Computed values

SrW2O6 (No. 62) / HSE06 hybrid DFT / volume 13.2 Å³ per atom
Zr4InC2 (No. 63) / r2SCAN meta-GGA / volume 17.4 Å³ per atom
Hg6Tl2Te (C2/c) / r2SCAN meta-GGA / volume 30.7 Å³ per atom
Fe4Pt (No. 87) / r2SCAN meta-GGA / volume 12.7 Å³ per atom
La2Ni4GeSb3 (No. 99) / r2SCAN meta-GGA / volume 19.5 Å³ per atom
Ga4Sb3As (No. 121) / r2SCAN+rVV10 / volume 26.9 Å³ per atom
Ru2Pt3 (I4/mmm) / r2SCAN meta-GGA / volume 14.6 Å³ per atom
SrIn2O4 (Pnma) / r2SCAN meta-GGA / volume 13.3 Å³ per atom; vs experimental value: volume 13.10 Å³/atom (diffraction)
Mn2Fe21B6 (Fm-3m) / r2SCAN meta-GGA / volume 10.5 Å³ per atom
Ca7Zr4VO16 (No. 8) / r2SCAN meta-GGA / volume 13.0 Å³ per atom
Ba4Rh (No. 64) / r2SCAN meta-GGA / volume 52.8 Å³ per atom
Sr24ZrTi7O40 (No. 119) / r2SCANh / volume 15.2 Å³ per atom
delafossite CuTaN2 (No. 166) / r2SCAN+rVV10 / volume 12.3 Å³ per atom; vs experimental value: volume 12.38 Å³/atom (293 K, diffraction)
Mo11RhSi24 (No. 1) / r2SCANh / volume 13.2 Å³ per atom
NaFeF3 (No. 63) / r2SCAN+U / volume 11.7 Å³ per atom; vs experimental value: volume 11.95 Å³/atom (300 K, diffraction)
ZrTaN (No. 129) / DFT (PBEsol) / volume 14.2 Å³ per atom
hexagonal LuSi2 / r2SCAN meta-GGA / volume 17.9 Å³ per atom; vs experimental value: volume 16.31 Å³/atom (diffraction)
ScV2O6 (Cm) / r2SCAN+U / volume 13.4 Å³ per atom
Mn31NbN32 (I4/mmm) / r2SCAN meta-GGA / volume 9.3 Å³ per atom
LiSCN (No. 62) / r2SCAN meta-GGA / volume 15.1 Å³ per atom
ZnGa2S4 (No. 111) / r2SCAN meta-GGA / volume 20.7 Å³ per atom
NiSnO3 (No. 148) / r2SCAN+U / volume 11.2 Å³ per atom
ThNCl (R-3m) / optB86b-vdW / volume 22.0 Å³ per atom
SrCr2O7 (No. 137) / r2SCAN meta-GGA / volume 14.9 Å³ per atom; vs experimental value: volume 14.85 Å³/atom (diffraction)